- SnTiY (#129): DFT (PBEsol) C44 39.41 GPa, directionally averaged bare plasma frequency 2.426 eV, basal-plane Drude plasma energy ħω_p 2.720 eV, ħω_p,c 1.692 eV, orientation-averaged ρλ product 20.24 10⁻¹⁶ Ω m², (ρλ)_ab 16.16 10⁻¹⁶ Ω m²
- Al3Rh (#187): PET-OMAD-S (machine-learned potential) C44 31.75 GPa, Poisson's ratio νH in the Hill approximation 0.318, polycrystalline longitudinal elastic wave velocity vl 5.522 km/s, S-wave velocity of the polycrystalline material 2.851 km/s, elastic Debye temperature θD 383.6 K
- ZrAlC2 (#166): SevenNet-0 (machine-learned potential) C44 83.30 GPa, Poisson's ratio νH in the Hill approximation 0.261, polycrystalline longitudinal elastic wave velocity vl 8.036 km/s, S-wave velocity of the polycrystalline material 4.573 km/s, elastic Debye temperature θD 669.9 K
- MgZn2SSe2 (I-4m2): PET-OMAD-S (machine-learned potential) C44 27.42 GPa, Poisson's ratio νH in the Hill approximation 0.334, polycrystalline longitudinal elastic wave velocity vl 4.588 km/s, S-wave velocity of the polycrystalline material 2.292 km/s, elastic Debye temperature θD 271.5 K
- NiW3 (#221): r2SCAN meta-GGA C44 157.1 GPa, directionally averaged bare plasma frequency 6.773 eV, orientation-averaged ρλ product 6.912 10⁻¹⁶ Ω m², Poisson's ratio νH in the Hill approximation 0.370, polycrystalline longitudinal elastic wave velocity vl 4.788 km/s, S-wave velocity of the polycrystalline material 2.177 km/s
- fcc Pt: r2SCAN meta-GGA C44 56.14 GPa, directionally averaged bare plasma frequency 8.849 eV, orientation-averaged ρλ product 3.605 10⁻¹⁶ Ω m², Poisson's ratio νH in the Hill approximation 0.412, polycrystalline longitudinal elastic wave velocity vl 4.010 km/s, S-wave velocity of the polycrystalline material 1.550 km/s [experimental value: C44 = 76.5 GPa (single crystal, 300 K), plasma energy = 5.15 eV (Drude fit by eye to infrared optical constants), Poisson's ratio = 0.39 (298 K), longitudinal speed of sound = 3.96 km/s (298 K), transverse speed of sound = 1.67 km/s (polycrystal, 293 K)]
- Al2CuRh (#123): PET-OMat-S (machine-learned potential) C44 97.99 GPa, Poisson's ratio νH in the Hill approximation 0.336, polycrystalline longitudinal elastic wave velocity vl 5.672 km/s, S-wave velocity of the polycrystalline material 2.820 km/s, elastic Debye temperature θD 396.3 K
- Ag2PbS2 (#164): PET-OMat-S (machine-learned potential) C44 19.90 GPa, Poisson's ratio νH in the Hill approximation 0.354, polycrystalline longitudinal elastic wave velocity vl 3.307 km/s, S-wave velocity of the polycrystalline material 1.574 km/s, elastic Debye temperature θD 186.2 K
- VTa2N3 (#187): PET-OMAD-S (machine-learned potential) C44 193.6 GPa, Poisson's ratio νH in the Hill approximation 0.225, polycrystalline longitudinal elastic wave velocity vl 6.873 km/s, S-wave velocity of the polycrystalline material 4.092 km/s, elastic Debye temperature θD 627.0 K
- VNbSi (#156): PET-OMAD-S (machine-learned potential) C44 66.23 GPa, Poisson's ratio νH in the Hill approximation 0.399, polycrystalline longitudinal elastic wave velocity vl 5.670 km/s, S-wave velocity of the polycrystalline material 2.323 km/s, elastic Debye temperature θD 313.6 K
- PdAuSnSb (P3m1): PET-MAD-S 1.6 (machine-learned potential) C44 17.32 GPa, Poisson's ratio νH in the Hill approximation 0.401, polycrystalline longitudinal elastic wave velocity vl 3.070 km/s, S-wave velocity of the polycrystalline material 1.250 km/s, elastic Debye temperature θD 150.6 K
- TaP (#109), at p = 8 GPa: DFT (PBEsol) C44 123.4 GPa, Poisson's ratio νH in the Hill approximation 0.281, polycrystalline longitudinal elastic wave velocity vl 6.009 km/s, S-wave velocity of the polycrystalline material 3.318 km/s, elastic Debye temperature θD 446.8 K
- In2PSb (R-3m): PET-OMat-S (machine-learned potential) C44 22.89 GPa, Poisson's ratio νH in the Hill approximation 0.335, polycrystalline longitudinal elastic wave velocity vl 3.441 km/s, S-wave velocity of the polycrystalline material 1.716 km/s, elastic Debye temperature θD 195.7 K
- TaN (#194): PET-OMAD-S (machine-learned potential) C44 216.3 GPa, Poisson's ratio νH in the Hill approximation 0.253, polycrystalline longitudinal elastic wave velocity vl 6.069 km/s, S-wave velocity of the polycrystalline material 3.489 km/s, elastic Debye temperature θD 527.9 K
- PtZrGe (#216): DFT (PBEsol) C44 78.95 GPa, Poisson's ratio νH in the Hill approximation 0.321, polycrystalline longitudinal elastic wave velocity vl 4.878 km/s, S-wave velocity of the polycrystalline material 2.507 km/s, elastic Debye temperature θD 312.2 K
- CsCl-type CaPd (Pm-3m): DFT (PBE) C44 26.64 GPa, directionally averaged bare plasma frequency 4.698 eV, orientation-averaged ρλ product 16.72 10⁻¹⁶ Ω m², Poisson's ratio νH in the Hill approximation 0.332, polycrystalline longitudinal elastic wave velocity vl 3.909 km/s, S-wave velocity of the polycrystalline material 1.961 km/s